When TaSi3C4 (#8) is calculated with DFT-PBEsol, the mean atomic volume is 10.7 A^3/atom.

We ran DFT-PBE on BaAg2SnSe4 (#23) (+3% [001] uniaxial strain) and found that its mean atomic volume is 29.9 A^3/atom. In the lab, unstrained BaAg2SnSe4 (I222) shows a volume of 27.81 Å³/atom (298 K, diffraction).

When ordered Zr0.375Ti0.625Si (#25) (at p = 2 GPa) is calculated with DFT-r2SCAN, the mean atomic volume is 15.8 A^3/atom.

When ordered Hf0.5Ti0.5O2 (#119) ((001) biaxial strain, ε = +1.6%) is calculated with MACE-MPA-0 (machine-learned potential), the mean atomic volume is 13.2 A^3/atom.

We ran PET-MAD-S 1.6 (machine-learned potential) on dinickel germanide (#194) and found that its mean atomic volume is 11.5 A^3/atom.

We ran SevenNet-l3i5 (machine-learned potential) on La2ZnSiO6 (#123) and found that its mean atomic volume is 11.5 A^3/atom.

When CoBC (#187) (at p = 3 GPa) is calculated with DFT-PBEsol, the mean atomic volume is 7.4 A^3/atom.

When SnSb2O6 (R3) is calculated with DFT-PBE, the mean atomic volume is 16.4 A^3/atom.

When Mn3IrN (#221) is calculated with PET-OMat-S (machine-learned potential), the mean atomic volume is 11.5 A^3/atom. Experimentally, it has a volume of 11.98 Å³/atom (diffraction).

When hexagonal yttrium sesquioxide (#164) is calculated with MACE-MPA-0 (machine-learned potential), the mean atomic volume is 13.9 A^3/atom. Measurements on Y2O3 (Ia-3) find a volume of 14.90 Å³/atom (295 K, diffraction).

We ran DFT (LDA) on HfZrO4 (Pc) (-1% uniaxial strain along [010]) and found that its mean atomic volume is 10.8 A^3/atom.

We ran DFT-PBEsol on Heusler TiFe2Sn ((001) biaxial strain, ε = -1.5%) and found that its mean atomic volume is 13.0 A^3/atom. Measurements on unstrained TiFe2Sn (Fm-3m) find a volume of 13.96 Å³/atom (diffraction).

We ran DFT-r2SCAN on TiWAl6 (#123) and found that its mean atomic volume is 15.2 A^3/atom.

When Cu2AgF4 (#65) is calculated with DFT-PBE, the mean atomic volume is 14.9 A^3/atom.

When Zr2Al3C4 (#194) ((11-20) biaxial strain, ε = +2%) is calculated with DFT-PBE, the mean atomic volume is 12.5 A^3/atom.

When Ca2MnNbO6 (#14) is calculated with PBE+U, the mean atomic volume is 12.1 A^3/atom.

We ran DFT-r2SCAN on niobium(III) nitride (#109) and found that its mean atomic volume is 10.9 A^3/atom. Measurements on NbN (Fm-3m) find a volume of 10.50 Å³/atom (diffraction).

We ran MACE-MPA-0+D3(BJ) (machine-learned potential) on TaSbO5 (#107) and found that its mean atomic volume is 18.8 A^3/atom.

We ran DFT-PBE on Dy3Co6In5 (#71) and found that its mean atomic volume is 18.6 A^3/atom.

We ran DFT-PBE on Ga2Al5BN8 (P3m1) and found that its mean atomic volume is 10.4 A^3/atom.

When ordered Hg0.5Zn0.5S0.5Se0.5 (#160) ((0001) biaxial strain, ε = +3%) is calculated with DFT-PBEsol, the mean atomic volume is 24.7 A^3/atom.

We ran DFT-PBE on Cs2PbO3 (#36) and found that its mean atomic volume is 23.6 A^3/atom.

We ran DFT-PBEsol on ordered Ge1.5Sn1.5N4 (#6) and found that its mean atomic volume is 14.4 A^3/atom.

When wurtzite indium monoantimonide (wurtzite-type initial configuration) is calculated with DFT-r2SCAN, the mean atomic volume is 35.3 A^3/atom. Measurements on InSb (F-43m) find a volume of 33.85 Å³/atom (diffraction).